Simulation summary

1T-PtTe2 by r²SCAN+D4 => formation energy -0.43 eV per atom [measured: formation enthalpy -81 kJ/mol (powder, 298.15 K, calorimetry)]
triclinic Pt15Ag4Ge5 (P-1, #2) by r2SCAN => formation energy -0.25 eV per atom
tetragonal CsOs2P2 (I4/mmm, #139) by PBE => volume 23.2 Å³ per atom
orthorhombic AcIr2B2 (Fddd, #70) by PBE => net magnetic moment 0.00 μB per atom
orthorhombic LaAg2 (Imma, #74) by PBE => net magnetic moment 0.00 μB per atom
Sr3H2(BH4)2F2 (C2/m) by PBEsol ΔSCF => Stokes shift of Ce³⁺ 0.42 eV
orthorhombic TlCuAl2Te4 (Amm2, #38) by HSE06+D3 => formation energy -0.39 eV per atom
cubic BaIr2 (111) (Fd-3m, #227) by r2SCAN => work function 1.78 eV